Simulation summary

r²SCAN+D4 predicts that TeSe₂ in C2/m has an atomic volume of 29 Å³ per atom.

PET-OMAD-S (machine-learned potential) gives Ta3Mo in P4/mmm an atomic volume of 17 Å³ per atom.

r²SCAN gives Mg₄SeTe₃ in I-42m (under biaxial strain of +1.6% in the (001) plane) an atomic volume of 32 Å³ per atom.

r²SCAN+D3(BJ) predicts that SrAg₂GaIn in Imm2 has an atomic volume of 23 Å³ per atom.

HSE06 gives HfSi₇ in Fm-3m an atomic volume of 15 Å³ per atom.

LAK predicts that VSe in P-6m2 has an atomic volume of 16 Å³ per atom. In experiments on VSe (P63/mmc), the volume is 16.59 Å³/atom (diffraction).

OFR2 gives Ag₂Zn₂TeO₆ in C2/m (at 16 GPa) an atomic volume of 11 Å³ per atom.

PBEsol predicts that LaAgGa2Al in I-4m2 has an atomic volume of 20 Å³ per atom.

HISS predicts that In4NAs3 in P3m1 (at 6 GPa) has an atomic volume of 23 Å³ per atom.

PBEsol predicts that MgCdSeS in Pmm2 has an atomic volume of 20 Å³ per atom.

SevenNet-l3i5 (machine-learned potential) predicts that Zr₂Ni₂Sn in Cmmm (under biaxial strain of -0.75% in the (010) plane) has an atomic volume of 18 Å³ per atom. Experimentally, unstrained Zr2Ni2Sn (P4/mbm) has a volume of 17.05 Å³/atom (diffraction).

PBEsol predicts that MgGeN₂ in I-42d has an atomic volume of 12 Å³ per atom.

r²SCAN predicts that Gd₆TeO₁₂ in R-3 has an atomic volume of 14 Å³ per atom.

SCAN+rVV10 gives AlLaAg₂ in R-3m an atomic volume of 22 Å³ per atom.

PBEsol predicts that Hg₆S₅Se in C2/m has an atomic volume of 21 Å³ per atom.

HSE06 gives AgCuGa₂O₄ in P-6m2 (under biaxial strain of -2.4% in the (0001) plane) an atomic volume of 11 Å³ per atom.